DFT results

When Sr2Li2BiSbTe6 [Pm] (1 + 1 superlattice) is calculated with DFT-PBEsol, the atomic volume is 31.3 Å³ per atom.
We ran SevenNet-0+D3(BJ) (machine-learned potential) on CuBSeS [P-4] (2 + 2 superlattice) and found that its atomic volume is 15.1 Å³ per atom.
When intermetallic TaRhCuPt₃ [R3m] is calculated with DFT-r2SCAN, the atomic volume is 15.2 Å³ per atom.
When HgRu₂P (mercury ruthenium phosphide) [Cmcm] is calculated with PET-OMat-S (machine-learned potential), the atomic volume is 15.8 Å³ per atom.
When CoMoAs₂ (cobalt molybdenum arsenide) [P6₃/mmc] is calculated with DFT-PBEsol, the atomic volume is 14.6 Å³ per atom.
We ran PET-OMAD-S (machine-learned potential) on Ag2BiSb [Pmma] (1 + 1 superlattice) (remark: doubtful: it relaxed to a cell whose proportions differ from the given one's by over 8%) and found that its atomic volume is 22.8 Å³ per atom.
We ran rMS-RPBEl on Y₂MoO₂ (yttrium molybdenum oxide) [I4/mmm] and found that its atomic volume is 19.2 Å³ per atom.
When intermetallic FeCo₂Ni₂ [P4/n] (2 + 2 superlattice) is calculated with DFT-PBEsol, the atomic volume is 10.5 Å³ per atom.
We ran BEEF-vdW on intermetallic ZrNbVMn [Pmma] (2 + 2 superlattice) and found that its atomic volume is 16.3 Å³ per atom.
When intermetallic TiGaRuIr [F-43m] (1 + 1 superlattice) is calculated with SevenNet-l3i5 (machine-learned potential), the atomic volume is 14.4 Å³ per atom.
We ran MACE-MPA-0 (machine-learned potential) on intermetallic TaZn₃ [P-6m2] and found that its atomic volume is 15.8 Å³ per atom.
We ran DFT-PBEsol on MnIr5 [Cmmm] and found that its atomic volume is 13.6 Å³ per atom.
We ran DFT-PBEsol on Ge3 Si1 W2 [Amm2] and found that its atomic volume is 14.5 Å³ per atom.
We ran DFT-r2SCAN on Ge1 Pt2 Si1 Sr1 [P4/nmm] and found that its atomic volume is 19.0 Å³ per atom.
When AlB2-type ZrB2 [P6/mmm] is calculated with DFT (LDA), the atomic volume is 9.9 Å³ per atom. In the lab, ZrB2 (P6/mmm) shows a volume of 10.18 Å³/atom (diffraction).
We ran OFR2 on La₂NiCuAs₂ (lanthanum nickel copper arsenide) [P-6m2] and found that its atomic volume is 20.6 Å³ per atom.